First-principles data

| Formula | Space group | System | Method | Remark | Average volume per atom [Å^3/atom] | measured |
|---|---|---|---|---|---|---|
| VTaTi2N2 | P4mm | under biaxial strain of -1% in the (100) plane | DFT (PBEsol) | - | 11.5 | - |
| LiSr4TaNb2O12 | I4/mmm | - | MACE-MPA-0 (machine-learned potential) | - | 13.5 | - |
| 1T-PdSe2 | - | uniaxial strain ε = -1% along [1-100] | r2SCAN meta-GGA | - | 20.5 | unstrained PdSe2 (Pbca): volume = 21.20 Å³/atom (diffraction) |
| Ge7Si | Cm | uniaxial strain ε = +0.75% along [100] | GFN1-xTB (tight binding) | - | 24.1 | - |
| Ni2Pt3 | P-1 | ISPIN = 1 | r2SCAN meta-GGA | - | 13.5 | - |
| Be4CdS2Se3 | Imm2 | - | r2SCAN meta-GGA | - | 18.0 | - |
| InCs2F5 | P4/mmm | under biaxial strain of -1.5% in the (001) plane | HSE06 hybrid DFT | - | 23.8 | - |
| Tl2RuCl2Br4 | C2/m | -2.25% biaxial strain in the (010) plane | SevenNet-l3i5 (machine-learned potential) | - | 30.3 | - |
| SnGaLa4Ge4 | P4/m | - | PET-OMat-S (machine-learned potential) | - | 26.0 | - |
| La2GeBr2 | P-3m1 | - | r2SCAN+D3(BJ) | - | 33.3 | - |
| Hf4Si2CN | P-3m1 | - | optB86b-vdW | - | 15.1 | - |
| Y3InN2 | P63/mmc | - | r2SCAN meta-GGA | - | 18.9 | - |
| Cu2Ni3Ag | P-3m1 | - | HSE06 hybrid DFT | doubtful | 12.8 | - |
| CaBrCl | Cmmm | - | DFT-LDA | - | 28.6 | - |
| Al3Cr | I4/mmm | uniaxial strain ε = +1% along [001] | DFT-LDA | not the ground state | 13.9 | - |
| Sn2SSe3 | Cm | Cm order with 46% unlike pairs | SevenNet-l3i5+D3(BJ) (machine-learned potential) | - | 30.7 | - |